Compound & Space group & System & Method & Remark & Result & measured \\
\hline
Na2IrF6 & P-31m & neutral Na vacancy, 27-atom cell, from the pure elements & SevenNet-0 (machine-learned potential) & - & formation energy E_f 3.89 eV & - \\
Pt₃Pd₃S₁₁Cl & P1 & well-separated dopants & PBE0 & doubtful: it includes the strain energy of another functional's geometry & E_int of the pair (< 0 for attraction) 0.331 eV & - \\
Cu₂CdSnSSe₃ & Cm & - & N12-SX & - & computed band gap Eg 0.76 eV & - \\
IrCoCuAl & F4̄3m & (110) slab, thickness t = 8.2 Å & PBEsol+DMFT & - & computed band gap Eg 0.00 eV & - \\
ordered Si₀.₅Ge₀.₃Sn₀.₂ & Imm2 & neutral Si vacancy (site 1 of 5), pure-element reservoirs, 30-atom supercell & PBEsol & - & formation energy E_f 1.49 eV & - \\
VMnRuZn & F4̄3m & (110) slab, thickness t = 8.3 Å & MACE-MPA-0 (machine-learned potential) & - & surface energy σ 1.80 J/m2 & - \\
ordered Sr₁.₅Ca₀.₅Zn & - & thin (110)-oriented layer, thickness of about 8 Å, with substitution of the outermost Ca by Cd & WC & - & computed band gap Eg 0.00 eV & - \\
Gd3CuO6 & P-1 & (110) surface, 5.9 Å film & PBEsol+DMFT & doubtful: the cells may differ in a second way, such as a distortion that only some of them made, so their differences needn't come from the stated change; 4f levels left out & computed band gap Eg 1.61 eV & - \\
Ba₆Mg₂In & Fmmm & (100) slab, thickness t = 12.1 Å & SG4 & - & D(E) averaged from about 0.2 eV below to about 0.2 eV above EF 1.156 states/eV per atom & - \\
Sr₂ZnPAs & Cmc2₁ & (110) slab, thickness t = 16.3 Å & HSE06 & - & computed direct band gap 1.282 eV & - \\
ordered CdSiP₁.₅As₀.₅ & C2 & - & LDA & doubtful: it includes the strain energy of another functional's geometry & E_f -0.17 eV per atom & - \\
ordered Hf₀.₂₅Zr₀.₅Ti₀.₂₅N & P4mm & (110) slab, thickness t = 11.2 Å & optB88-vdW & doubtful: it includes the strain energy of another functional's geometry & surface energy σ 1.71 J/m2 & - \\
Sc₃Zr₂Co₂ & C2/m & - & PBEsol & - & D(E) averaged from about 0.2 eV below to about 0.2 eV above EF 1.095 states/eV per atom & - \\
CrAl₅ & C2/c & - & PBEsol & - & D(E) averaged from about 0.4 eV below to about 0.4 eV above EF 0.371 states/eV per atom & - \\
YScPt₂ & Fm3̄m & (110) slab, thickness t = 9.5 Å & r²SCAN+SOC & - & D(E) averaged from about 0.2 eV below to about 0.2 eV above EF 0.550 states/eV per atom & - \\
RhIr₂Te₆ & C2/m & (110) slab, thickness t = 7.9 Å & r2SCAN & - & surface energy σ 1.03 J/m2 & - \\
RuAl2 & Fddd & Zn substituting for Ru, 1 in 8 & PBEsol & - & substitution energy E_sub 3.46 eV & - \\
RuSnPb & Ima2 & - & HISS & - & longitudinal wave speed cL in a polycrystal 4.218 km/s; transverse acoustic velocity vT in polycrystalline form 2.296 km/s; Debye temperature from elastic wave velocities 280.9 K & - \\
hafnium tritelluride & P2₁/m & - & rMS-RPBEl & - & D(E) averaged from about 0.4 eV below to about 0.4 eV above EF 0.312 states/eV per atom & - \\
Co₇Pd₂Ni & P3m1 & Cu-for-Co substitution (site 4 of 7), doped with 3.57% copper & r2SCAN & - & D(E) averaged from about 0.4 eV below to about 0.4 eV above EF 0.776 states/eV per atom; spin polarization near EF -64.80 %; net spin magnetization integrated over the cell 55.94 Bohr magnetons; maximum spin magnetic moment on a single atom 2.134 Bohr magnetons & - \\
Nb₂W₃Mo₂ & R3̄m & neutral W vacancy (next to 6 Mo and 2 W), pure-element reservoirs, 28-atom supercell & SCAN+rVV10 & doubtful: it includes the strain energy of another functional's geometry & formation energy E_f 5.06 eV & - \\
HfRh₂Ga & I4/mmm & - & r2SCAN & - & lattice parameter a 4.209 Å; c-axis lattice parameter 6.899 Å & - \\
Ag₃SiTe₄ & I4̄2m & - & r²SCAN+SOC & - & D(E) averaged from about 0.4 eV below to about 0.4 eV above EF 0.463 states/eV per atom & - \\
Ta8W & I4/mmm & - & EAM (force field) & - & minimum optical phonon frequency ω_min at the Γ point (imaginary modes negative) 68.17 cm-1 & - \\
Hf2TiN & Immm & (100) surface, 11.3 Å film & HSE06 & - & electron work function 2.70 eV & - \\
V₅Mn₆Si & Cmmm & (010) slab, thickness t = 6.0 Å & PBEsol & doubtful & D(E) averaged from about 0.2 eV below to about 0.2 eV above EF 1.166 states/eV per atom; spin polarization near EF -30.78 %; maximum spin magnetic moment on a single atom 1.557 Bohr magnetons & - \\
TaW₄Mo₃ & Pmmm & Cr-for-Mo substitution (site 1 of 2), 1/12 substitution & HSE06 & - & D(E) averaged from about 0.4 eV below to about 0.4 eV above EF 0.341 states/eV per atom & - \\
La₂FePdO₆ & R3̄ & - & HSE06 & not the ground state & D(E) averaged from about 0.4 eV below to about 0.4 eV above EF 0.175 states/eV per atom; spin polarization near EF -100 %; maximum spin magnetic moment on a single atom 3.976 Bohr magnetons & - \\
Lu₃NiGa₂Ge₃ & P6̄2m & - & PBEsol & - & D(E) averaged from about 0.4 eV below to about 0.4 eV above EF 0.450 states/eV per atom & - \\
CrFe₂Ni₅ & I4/mmm & - & r2SCAN & doubtful: it relaxed to a cell whose proportions differ from the given one's by over 8% & net magnetic moment μ 1.66 μB/atom & - \\
Ba₂La₂CoTe₂O₁₂ & R3̄ & - & OFR2 & - & maximum spin magnetic moment on a single atom 2.605 Bohr magnetons & ordered moment 0.63 μB (for Co, 1.6 K, powder neutron diffraction) \\
ZrPd₇As₂ & I4/mmm & (100) slab, thickness t = 8.1 Å & PBEsol & - & D(E) averaged from about 0.2 eV below to about 0.2 eV above EF 0.488 states/eV per atom & - \\